We ran DD-PBE0 on HfGe₇N₈O₄ in Imm2, #44 and found that its calculated band gap E_g is 1.6 eV. When ScAg₂SbS₄ in P2/m, #10 is calculated with AK13, the calculated band gap E_g is 0.9 eV. In the lab, unstrained TaSe2 (P63/mmc) shows a band gap of 0 eV (a metal, no gap). When 6R-tantalum diselenide ((0001)-plane biaxial strain: +1%, cell clamped out of plane) is calculated with HSE06+D3(BJ), the calculated band gap E_g is 0.0 eV. When CaAl2Sb2 in R-3m is calculated with hybrid DFT (HSE06), the calculated band gap E_g is 0.3 eV. We ran rMS-RPBEl on Fe2Pt3Ni2 in Cm (-3% biaxial strain in the (010) plane) and found that its calculated band gap E_g is 0.0 eV. When unstrained In6S7 (P21/m) is measured, the band gap is 0.64 eV (single crystal, electrical conductivity and Hall coefficient against temperature). We ran CAM-B3LYP on In₆S₇ (hexaindium heptasulfide) in P2₁/m, #11 (uniaxial [010] strain of +1.6%) (remark: doubtful: the run may have ended in a false, metastable or unconverged electronic or spin state) and found that its calculated band gap E_g is 3.4 eV. In the lab, AsS (realgar, P21/c) at ambient pressure shows a band gap of 2.5 eV. We ran rev-vdW-DF2 on AsS (arsenic monosulfide) in Cmc2₁, #36 (under 4.5 GPa pressure) and found that its calculated band gap E_g is 0.0 eV. When unstrained RuAl (Pm-3m) is measured, the band gap is 0 eV (metallic, no gap). We ran LAK on CsCl-type ruthenium aluminide (-0.8% isotropic strain within the (110) plane) and found that its calculated band gap E_g is 0.0 eV.